{"formula": "LaB2", "sg": "I4/mmm", "case": "on the lattice of LaC2", "xc": "r2SCAN", "N(E) within ~0.2 eV of EF [states/eV per atom]": 0.409, "average electron speed at the Fermi level [10⁵ m/s]": 7.134}
{"formula": "In2AuSb3", "sg": "P-3m1", "case": "at the lattice parameters of In2GaSb3", "xc": "PBEsol", "N(E) within ~0.2 eV of EF [states/eV per atom]": 0.528}
{"formula": "Ag", "sg": "Fm-3m", "xc": "WC", "remark": "doubtful", "N(E) within ~0.2 eV of EF [states/eV per atom]": 0.259}
{"formula": "MnFe3Co2Ni2", "sg": "Fmmm", "xc": "LDA", "N(E) within ~0.2 eV of EF [states/eV per atom]": 1.161, "spin polarization ratio near the Fermi energy [%]": -64.09, "largest local spin magnetic moment μ_spin [Bohr magnetons]": 3.060}
{"formula": "NiCu", "sg": "P-6m2", "xc": "PBE+SOC", "remark": "doubtful", "N(E) within ~0.2 eV of EF [states/eV per atom]": 0.827, "largest local spin magnetic moment μ_spin [Bohr magnetons]": 0.000}
{"formula": "fcc La", "xc": "LDA", "N(E) within ~0.2 eV of EF [states/eV per atom]": 1.796, "average electron speed at the Fermi level [10⁵ m/s]": 4.642}
{"formula": "ZrSe2", "sg": "Fm-3m", "xc": "optB88-vdW", "N(E) within ~0.2 eV of EF [states/eV per atom]": 0.691, "average electron speed at the Fermi level [10⁵ m/s]": 2.549, "relative energy E_rel (reference: P21/c structure) [meV/atom]": 235.5}
{"formula": "LiMg2Tl", "sg": "Fm-3m", "xc": "LAK", "N(E) within ~0.2 eV of EF [states/eV per atom]": 0.252, "average electron speed at the Fermi level [10⁵ m/s]": 7.526}
{"formula": "RuCoSi4", "sg": "R-3m", "xc": "r2SCAN", "N(E) within ~0.2 eV of EF [states/eV per atom]": 0.341}
{"formula": "cubic double perovskite Ba2FeMoO6", "case": "+1.5% [111] uniaxial strain", "experiment": "Ba2FeMoO6 (Fm-3m): ordered moment = 4.1 μB (for Fe, give or take 0.1, at 10 K, by neutron diffraction, on a powder)", "xc": "PBEsol", "N(E) within ~0.2 eV of EF [states/eV per atom]": 0.195, "spin polarization ratio near the Fermi energy [%]": -100, "largest local spin magnetic moment μ_spin [Bohr magnetons]": 3.693, "elastic strain energy [meV/atom]": 1.964, "uniaxial tensile stress (negative in compression) [GPa]": 3.403}
{"formula": "V2CN", "sg": "P4/mmm", "case": "biaxially strained by -2.4% in the (110) plane, cell otherwise fixed", "xc": "PBEsol", "N(E) within ~0.2 eV of EF [states/eV per atom]": 0.614, "average electron speed at the Fermi level [10⁵ m/s]": 4.812}
{"formula": "BaCaBi2Sb2", "sg": "Cm", "xc": "AM05", "N(E) within ~0.2 eV of EF [states/eV per atom]": 0.496}
{"formula": "In2O", "sg": "Pn-3m", "xc": "r2SCAN+D4", "N(E) within ~0.2 eV of EF [states/eV per atom]": 0.439}
{"formula": "ZrVS4", "case": "sheet", "xc": "PBEsol", "N(E) within ~0.2 eV of EF [states/eV per atom]": 0.559, "spin polarization ratio near the Fermi energy [%]": 91.17, "largest local spin magnetic moment μ_spin [Bohr magnetons]": 0.967}
{"formula": "ZrTa2", "sg": "I4/mmm", "xc": "PBEsol", "N(E) within ~0.2 eV of EF [states/eV per atom]": 1.303}
{"formula": "Ba2ZnOsO6", "sg": "Fm-3m", "xc": "PBE", "N(E) within ~0.2 eV of EF [states/eV per atom]": 0.468, "spin polarization ratio near the Fermi energy [%]": 95.76, "largest local spin magnetic moment μ_spin [Bohr magnetons]": 0.849}